cubic Rh2SnPb3 (Pn-3m) was studied in MACE-MPA-0 (machine-learned potential), where its shear modulus (Hill average) equals 22.22 GPa, its Young's modulus (Hill average) equals 59.86 GPa, its highest zone-centre vibration of the computed cell equals 129.8 cm⁻¹, its energy of mixing from RhSn2 and RhPb2 in the Fm-3m structure equals 22.80 meV/atom, its Poisson's ratio (Hill average) equals 0.347 and its longitudinal speed of sound in a polycrystal equals 2.968 km/s.
Within r2SCAN+D4, monoclinic CaMg5N4 (C2) is found to have an electron effective mass of 0.21 m_e.
Within r2SCAN+D3(BJ), rhombohedral WSSe (R3m) (+1% biaxial strain in the (0001) plane) is found to have an energy relative to the unstrained cell of 3.106 meV/atom and a mean in-plane stress, positive in tension of 2.642 GPa.
hexagonal Zr3Ti3CoSe2 (P-62m) was studied in r²SCAN, where its resistivity from phonons at 300 K (in the basal plane) equals 219.5 μΩ cm, its resistivity from phonons at 300 K (along c) equals 27.59 μΩ cm, its electron-phonon coupling constant λ equals 0.429 and its electrons' mean free path at 300 K equals 3.419 nm.
LuTaN2 (P63/mmc) was studied in mBEEF, where its formation energy equals -1.54 eV/atom.
Experimentally, ScCo2Sn (Fm-3m) has a volume of 14.81 Å³/atom (diffraction). full-Heusler ScCo2Sn was studied in r²SCAN, where its volume equals 14.7 Å³/atom.
Within HSE06, B2 NiMn (Pm-3m) (+4.5% uniaxial strain along [111]) (remark: without LO-TO splitting) is found to have a highest zone-center phonon of 257 cm-1.
tetragonal Al4PAs2Sb (I-4) (on the lattice of Ga4PAs2Sb) was studied in r2SCANh, where its theoretical smallest direct gap equals 1.890 eV.